DFT results

Calculations on PtCuAl4 (P4/mmm) (at 2 GPa) with DFT (PBE) yield a lattice constant a of 4.198 Å, a lattice constant c of 5.743 Å, a density of 6.013 g/cm³, a mean distance to the nearest neighbour of 2.530 Å, a shortest distance from Al to its first shell of neighbours of 2.523 Å and a longest distance from Al to its first shell of neighbours of 2.969 Å.
Calculations on GaAlO3 (R32) with MACE-MPA-0+D3(BJ) (machine-learned potential) yield an energy of formation of -2.66 eV/atom.
Calculations on CaYPS (P4/mmm) (-0.8% biaxial strain parallel to (100)) with DFT (PBEsol) yield a density of states within about 0.2 eV of the Fermi level of 0.035 states/eV per atom, an energy relative to the unstrained cell of 1.551 meV/atom and a mean in-plane stress, positive in tension of -1.265 GPa.
Calculations on Pb2SbTaO6 (P4/mmm) with DFT (PBE) yield an energy of formation of -1.61 eV/atom.
With LAK, we obtain for PbZnTe2 (P-4m2) a computed band gap of 0.44 eV.
Calculations on B2AsSb (R3m) with r2SCAN meta-GGA yield a computed smallest direct gap of 1.556 eV.
With DFT (PBEsol), we obtain for half-Heusler IrMnSb (F-43m) a net moment of 1.00 μB/atom. Measurements on IrMnSb (F-43m) find a saturation moment per atom of 1.27 μB (C1_b half-Heusler).
With DFT (PBEsol), we obtain for Hf3Nb3C2N4 (Cm) a volume of 11.1 Å³/atom.
Calculations on LaAg3Si2 (P6/mmm) with r2SCAN meta-GGA yield a density of states within about 0.2 eV of the Fermi level of 0.385 states/eV per atom.
Calculations on Cs2Pb2Br3I3 (Pmmm) (pressurized to 0.5 GPa) with r2SCAN meta-GGA yield a hole mass (harmonic mean over directions) of 0.147 m_e.
With DFT (PBE), we obtain for MgZnSe2 (R-3m) a volume of 20.2 Å³/atom.
With SevenNet-0 (machine-learned potential), we obtain for Mo6SnS8 (R-3) (+1.6% biaxial strain parallel to (10-10)) an energy relative to the unstrained cell of 2.973 meV/atom and a mean in-plane stress, positive in tension of 1.542 GPa.
Calculations on In2O3 (R-3) with SevenNet-0 (machine-learned potential) yield a volume of 14.1 Å³/atom. When In2O3 (R-3c) is measured, the volume is 12.61 Å³/atom (diffraction).
Calculations on Ag6GaSn (Pmm2) with DFT (PBEsol) yield an energy of formation of -0.04 eV/atom.
With DFT (PBEsol), we obtain for Al2AsSb (P-4m2) a transverse speed of sound in a polycrystal of 2.890 km/s and an elastic Debye temperature of 323.7 K.
With LAK, we obtain for Ti3Co3Ge2Si (P-62m) a density of states within about 0.2 eV of the Fermi level of 0.460 states/eV per atom, a spin polarisation near the Fermi level of -13.11 % and a largest spin moment on one atom of 1.222 μB.
With rev-vdW-DF2, we obtain for fcc In a volume of 27.4 Å³/atom. In the lab, In (I4/mmm) shows a volume of 26.02 Å³/atom (diffraction).
With r2SCAN+rVV10, we obtain for W3SnSe3Te5 (Pm) a density of states within about 0.4 eV of the Fermi level of 0.371 states/eV per atom.
With HSE06@PBE, we obtain for CaAl2HfO6 (R32) (pressurized to 2.5 GPa) a computed smallest direct gap of 5.870 eV.
With MACE-MPA-0 (machine-learned potential), we obtain for Fe7Pd (Im-3m) a shear modulus (Hill average) of 77.41 GPa, a Young's modulus (Hill average) of 203.6 GPa, an elastic constant C11 of 238.9 GPa, an elastic constant C12 of 155.8 GPa, an elastic constant C44 of 117.2 GPa and a Poisson's ratio (Hill average) of 0.315.
Calculations on Ni3SeO6 (R3) with DFT (PBEsol) (remark: not the ground state) yield a lattice constant a of 4.972 Å, a lattice constant c of 13.42 Å, a density of 6.085 g/cm³, a mean distance to the nearest neighbour of 1.909 Å, a shortest distance from Se to its first shell of neighbours of 1.846 Å and a longest distance from Se to its first shell of neighbours of 1.931 Å.
With TPSS, we obtain for TiO2 (P4_2/nmc) (pressurized to 2 GPa) a computed smallest direct gap of 2.490 eV. When TiO2 (anatase, I41/amd) at ambient pressure is measured, the smallest direct gap is 3.98 eV (experiment quoted from earlier work).
With LDA (VWN), we obtain for cubic SrVO3 (Pm-3m) (spins ferromagnetic) (remark: doubtful) a largest spin moment on one atom of 0.000 μB.
With PET-OMat-S (machine-learned potential), we obtain for NbAlBi (Cc) a bulk modulus of 86 GPa.
Calculations on B3 AlAs (-3% biaxial strain parallel to (110)) with r2SCAN meta-GGA yield an energy relative to the unstrained cell of 21.31 meV/atom and a mean in-plane stress, positive in tension of -5.041 GPa.
Calculations on SnGe (R-3m) with PET-MAD-S 1.6 (machine-learned potential) yield a volume of 29.0 Å³/atom.
With PET-OMat-S (machine-learned potential), we obtain for ZrNbSi2 (Pmmm) a volume of 17.1 Å³/atom.
With WC, we obtain for wurtzite MgO (P63mc) (on the lattice of ZnO) a computed smallest direct gap of 3.587 eV. Experimentally, unstrained MgO (rock-salt, Fm-3m) has a band gap of 8.0 eV (approximate value).
Calculations on RuSi2 (Fm-3m) (with the lattice vectors of CoSi2) with CHGNet 0.3.0 (machine-learned potential) (remark: without LO-TO splitting) yield a top optical phonon of 175 cm-1.
Calculations on hexagonal Sb2Te (P-3m1) (+0.5% biaxial strain in the (0001) plane) with PBE+D3(BJ) yield a volume of 30.9 Å³/atom.
With DFT (PBE), we obtain for Sc2MnFeO6 (Fm-3m) an energy of formation of -1.96 eV/atom.
With HSE06 hybrid DFT, we obtain for a 2D sheet of FeS (remark: doubtful: this k-mesh is coarse for a metal) a work function of 4.87 eV.